Compound & Space group & Method & Remark & Result & lab value \\
\hline
lithium niobium oxide Li$_{3}$NbO$_{4}$ & I$\bar{4}$2m, no. 121 & DFT (PBEsol) & - & bulk modulus B 63 GPa & - \\
Mn2RhB2 & Cmmm & r2SCAN meta-GGA & - & N(E) within ~0.2 eV of E$_{F}$ 0.370 states/eV per atom; spin polarization near the Fermi level 23.78 %; maximum site-projected spin moment 3.098 μB & - \\
hafnium tungsten boride HfW$_{3}$B$_{4}$ & Pmm2, no. 25 & GAM & - & E$_{form}$ -0.8 eV atom⁻¹ & - \\
rock-salt KCl & Fm-3m & PET-OMAD-S (machine-learned potential) & - & V/N 30 Å³/atom & volume = 31.08 Å³/atom (298 K, diffraction) \\
tulameenite (FePt$_{2}$Cu) & - & DFT (PBEsol) & without LO-TO splitting & ω$_{max}$(Γ) 264 cm-1 & - \\
B$_{7}$NAs$_{6}$ & R3, no. 146 & r2SCAN meta-GGA & - & V/N 12 Å³/atom & - \\
Li$_{2}$RaSiSe$_{4}$ & I$\bar{4}$2m, no. 121 & PET-MAD-S 1.6 (machine-learned potential) & - & bulk modulus B 41 GPa & - \\
YAlO$_{2}$S & P4mm, no. 99 & DFT (PBEsol) & doubtful & orientationally averaged effective hole mass (harmonic average) 0.768 m_e & - \\
GeS$_{2}$ & Cmc2$_{1}$, no. 36 & DFT-LDA & - & V/N 18 Å³/atom & GeS2 (I-42d): volume = 22.88 Å³/atom (diffraction) \\
ZnSb$_{2}$S & R3m, no. 160 & PBEsol+D3 & - & E$_{form}$ -0.2 eV atom⁻¹ & - \\
Mg3GeN3 & R-3 & r2SCAN+SOC & - & V/N 13 Å³/atom & - \\
Ti-Ta-W compound TiTaW$_{4}$ & Cmmm, no. 65 & EAM (force field) & - & V/N 16 Å³/atom & - \\